Calculated properties

formula & space group & case & experiment & theory & volume per atom [Å^3/atom] \\
\hline
ordered Zr0.5Ti0.5N & P4/mmm, no. 123 & +0.75% isotropic strain within the (100) plane & - & GGA-PBEsol & 11 \\
TaC & P3m1, no. 156 & - & TaC (Fm-3m): volume = 11.04 Å³/atom (diffraction) & GGA-PBEsol & 14 \\
ScInN2 & R-3m & - & - & GGA-PBE & 12 \\
In2AsN & P-4m2, no. 115 & - & - & GGA-PBEsol & 21 \\
MnNi9Si2 & P4/mmm, no. 123 & - & - & GGA-PBE & 11 \\
wurtzite ZnSe & - & +1.6% [0001] uniaxial strain & unstrained ZnSe (P63mc): volume = 22.39 Å³/atom (diffraction) & DFT-LDA & 22 \\
CoB & Pnma & at 10 GPa & CoB (Pnma) at ambient pressure: volume = 7.86 Å³/atom (diffraction) & PET-MAD-S 1.6 (machine-learned potential) & 7 \\
CdGeFe2O5 & P2_1/m, no. 11 & - & - & PBE+U & 13 \\
Fe2PtNi & Pmmm & -1.2% uniaxial strain along [010] & - & EAM (force field) & 12 \\
TiNb3Ru8Al4 & R-3m & - & - & GGA-PBEsol & 14 \\
Ge & Ia-3, no. 206 & - & Ge (Fd-3m): volume = 22.64 Å³/atom (298 K, diffraction) & MACE-MPA-0 (machine-learned potential) & 22 \\
Al2B2N3As & R3m & at 1 GPa & - & PBE+D3(BJ) & 10 \\
3C-SiC & F-43m, no. 216 & +1% isotropic strain within the (001) plane & unstrained SiC (F-43m): volume = 10.35 Å³/atom (diffraction) & EDIP (force field) & 11 \\
ordered NiS0.5Se0.5 & P-6m2, no. 187 & - & - & GGA-PBEsol & 14 \\
In2AlAs2Sb & Imm2 & - & - & PBE+D3(BJ) & 29 \\
K4CdAsP & R3m, no. 160 & - & - & r²SCAN & 37 \\